- CdSiP2 (space group I-42d), (110) surface, 18.0 Å film: HSE06 hybrid DFT ionisation energy 5.9 eV
- barium zinc oxide (BaZnO2) (space group Pna2_1), (010)-oriented surface, 3.7 Å thick film: DFT (PBEsol) ionisation energy 3.7 eV
- intermetallic La2Ir3Ga (space group R-3m), neutral Ga_Ir, supercell size: 24 atoms: BEEF-vdW density of states within about 0.4 eV of the Fermi energy 0.551 states/eV per atom
- RhSbS3 (space group P2_1/m): r2SCAN+D3(BJ) ΔEf -0.5 eV atom⁻¹
- zirconium titanium nitride (Zr2TiN) (space group P6_3/mmc), (11-20)-oriented surface, 6.3 Å thick film: HSE06 hybrid DFT (remark: doubtful: it includes the strain energy of another functional's geometry) specific surface energy 2.1 J m-2
- (10-10)-oriented intermetallic CePd2In surface (space group P6_3/mmc), 8.0 Å thick film: DFT (PBEsol) average nearest-neighbor distance 2.733 Å, slab thickness between the outermost nuclei 6.160 Å, shortest interatomic distance d_min 2.652 Å
- MoCr (space group Cmmm), (010) surface, 6.4 Å film: PBEsol+SOC (remark: doubtful) net magnetic moment μ 0.2 μB per atom
- zinc molybdenum oxide (ZnMoO4) (space group P2/c), Mg_Mo, sublattice concentration 1/4: r2SCAN+D3(BJ) energy of substitution 7.4 eV
- FrNa2AsS4 (space group I-42m), Te_S, sublattice concentration 1/16: r2SCAN meta-GGA energy of substitution 0.8 eV
- ZrAuCu (space group P-6m2): r2SCAN meta-GGA cell length a 4.472 Å, unit-cell edge length c 2.934 Å
- (110)-oriented intermetallic Cr4Rh4Ni5 surface (space group I4/m), 6.5 Å thick film: r2SCAN+rVV10 density of states within about 0.2 eV of the Fermi energy 0.990 states/eV per atom, spin polarisation near the Fermi level 58.88 %, max. atomic spin moment ms 3.168 Bohr magnetons
- potassium silver gold sulfide (K2AgAuS2) (space group C2/m), (010)-oriented surface, 6.3 Å thick film: r2SCAN meta-GGA E_vac − E_CBM 2.3 eV
- Sc2S2BrI (space group Pmm2), Te_Br, sublattice concentration 1/4: r2SCAN meta-GGA total spin magnetic moment of the cell 1 Bohr magnetons, max. atomic spin moment ms 0.443 Bohr magnetons
- intermetallic LaGaAl3 (space group I4mm): r2SCAN meta-GGA density of states within about 0.4 eV of the Fermi energy 0.443 states/eV per atom
- (001)-oriented intermetallic MoRh2 surface (space group Pnma), 12.3 Å thick film: r2SCAN+SOC computed bandgap 0.0 eV [measured: bulk MoRh2 (ε, hexagonal, P63/mmc): band gap 0 eV (a metal, no gap)]
- (11-20)-oriented intermetallic LaPtBi surface (space group P6_3mc), 7.1 Å thick film: HSE06 hybrid DFT E_vac − E_CBM 3.6 eV
- (110)-oriented intermetallic TiPtCuAl surface (space group F-43m), 6.5 Å thick film: r2SCAN meta-GGA density of states within about 0.2 eV of the Fermi energy 0.672 states/eV per atom
- 2H-NbS2, Ge_S, doped with 6.25% germanium: r2SCAN+rVV10 density of states within about 0.4 eV of the Fermi energy 0.461 states/eV per atom
- Hg2TeBr3 (space group P2_1/c), neutral Te_Hg (4-fold site), pure-element reservoirs, 24-atom supercell: DFT-LDA (remark: doubtful: it includes the strain energy of another functional's geometry) formation energy E_f 1.1 eV
- LiSr3IrO6 (space group R-3c), Fe substituting for Ir, 1 in 4: r2SCAN+rVV10 energy of substitution -1.6 eV
- CaLaPdAu, (110) film, about 10 Å thick, with Cu for the outermost Au: r2SCAN meta-GGA E_vac − EF 2.6 eV
- TaW4N5 (space group Cm), Sb substituting for W (site 1 of 2), 1 in 12: r2SCAN+SOC density of states within about 0.4 eV of the Fermi energy 0.222 states/eV per atom
- calcium molybdenum oxide (CaMoO4) (space group C2/c): HSE06 hybrid DFT computed widest DOS gap near the Fermi level EF 5.065 eV, computed ε(lowest unoccupied) − ε(highest occupied) 5.065 eV [measured: CaMoO4 (I41/a): band gap 3.87 eV (powder, optical band gap)]
- intermetallic Sr2CaLaIr (space group P4/mmm), Ni_Ir, sublattice concentration 1/6: DFT (PBEsol) density of states within about 0.4 eV of the Fermi energy 0.803 states/eV per atom
- Y3GeTe2 (space group P-3m1), neutral B interstitial, 24-atom cell: WC density of states within about 0.4 eV of the Fermi energy 0.379 states/eV per atom
- intermetallic Ti3Pt (space group Pm-3n), In_Ti, sublattice concentration 1/24: PET-OMAD-S (machine-learned potential) energy of substitution 0.7 eV
- intermetallic Ca4Cu (space group P-1), neutral V_Ca (7-fold site), supercell size: 30 atoms: r2SCAN meta-GGA maximum host-atom displacement Δr_max 0.511 Å
- rubidium mercury bromide (RbHgBr3) (space group C2/m): HSE12s computed minimum direct band gap 3.543 eV
- B2 PdCu, Au_Pd, sublattice concentration 1/16: r2SCAN meta-GGA (remark: doubtful) density of states within about 0.4 eV of the Fermi energy 0.737 states/eV per atom
- lanthanum copper oxide (La2Cu2O5) (space group Pbam), (010)-oriented surface, 5.2 Å thick film: DFT-LDA (remark: doubtful: it includes the strain energy of another functional's geometry) specific surface energy 0.9 J m-2
- (11-20)-oriented intermetallic CoNiCu2 surface (space group P-6m2), 4.9 Å thick film: r2SCAN meta-GGA specific surface energy 2.2 J m-2
- GdCrO4 (space group I41/amd), (110) surface, 7.6 Å film: HSE06 hybrid DFT net magnetic moment μ 1.3 μB per atom